DFT results

According to DFT (r2SCAN), tetragonal Au4Si [I-42m, no. 121] has an average volume per atom of 18.0 Å^3/atom.
According to hybrid DFT (HSE06), monoclinic Cs2KCo3Se6 [C2/m, no. 12] (+1.2% (100) biaxial strain) has an average volume per atom of 23.2 Å^3/atom.
At the DFT (r2SCAN) level, tetragonal NbPd2Zn [I4/mmm, no. 139] shows an average volume per atom of 15.1 Å^3/atom.
At the SevenNet-0 (machine-learned potential) level, orthorhombic Fe3Se [Cmcm, no. 63] (remark: doubtful: it relaxed to a cell whose proportions differ from the given one's by over 8%) shows an average volume per atom of 14.0 Å^3/atom.
At the r2SCAN+D3(BJ) level, Sb2O2S [P21/m] shows an average volume per atom of 21.3 Å^3/atom.
At the MACE-MPA-0 (machine-learned potential) level, monoclinic BaAuO2 [C2/m, no. 12] shows an average volume per atom of 18.7 Å^3/atom.
According to rev-vdW-DF2, tetragonal In2Al [I4/mcm, no. 140] has an average volume per atom of 24.4 Å^3/atom.
According to DFT (r2SCAN), BeHgZnSe3 [Imm2] has an average volume per atom of 22.8 Å^3/atom.
According to DFT (r2SCAN), monoclinic BeZnCdS2Se [P21, no. 4] has an average volume per atom of 20.2 Å^3/atom.
According to DFT-PBEsol, monoclinic LaAuSe2 [C2/m, no. 12] (-2% (001) biaxial strain) has an average volume per atom of 28.0 Å^3/atom.
At the EAM (force field) level, L12 ZrPt3 [Pm-3m] shows an average volume per atom of 17.5 Å^3/atom. In the lab, it shows a volume of 15.88 Å³/atom (diffraction).
At the DFT (r2SCAN) level, hexagonal ScZr5 [P-62m, no. 189] shows an average volume per atom of 23.6 Å^3/atom.
According to DFT (r2SCAN), hexagonal Lu4SnC2Bi [P-6m2, no. 187] has an average volume per atom of 20.7 Å^3/atom.
According to DFT (r2SCAN), Mg2Hg2Se3S [Pm] has an average volume per atom of 26.9 Å^3/atom.
At the SevenNet-0 (machine-learned potential) level, W2Al [P-3m1] shows an average volume per atom of 15.7 Å^3/atom.
At the DFT (r2SCAN) level, tetragonal YCuMnGe2 [I-4m2, no. 119] shows an average volume per atom of 17.4 Å^3/atom.
At the PBE0-1/3 level, orthorhombic Ba4SiGeO8 [Pmn21, no. 31] (at 8 GPa) shows an average volume per atom of 15.0 Å^3/atom.
At the DFT (r2SCAN) level, tetragonal Cu2SiO4 [I-42d, no. 122] (-0.8% (001) biaxial strain) shows an average volume per atom of 11.2 Å^3/atom.
According to DFT (r2SCAN), CaOsRuO6 [P312] (remark: doubtful) has an average volume per atom of 12.8 Å^3/atom.
At the hybrid DFT (HSE06) level, tetragonal Ti4Fe [I4/m, no. 87] shows an average volume per atom of 15.3 Å^3/atom.
According to DFT (r2SCAN), hexagonal Ti2Ga [P63/mmc, no. 194] has an average volume per atom of 16.0 Å^3/atom. Experiment gives it a volume of 16.15 Å³/atom (diffraction).
According to hybrid DFT (HSE06), orthorhombic YCu2Ag2Zn2 [Imm2, no. 44] has an average volume per atom of 16.8 Å^3/atom.
According to DFT (r2SCAN), trigonal VNbP2 [P-3m1, no. 164] has an average volume per atom of 14.7 Å^3/atom.
According to hybrid DFT (HSE06), rhombohedral Ga2PSb [R3m, no. 160] (+1.2% (0001) biaxial strain) has an average volume per atom of 25.0 Å^3/atom.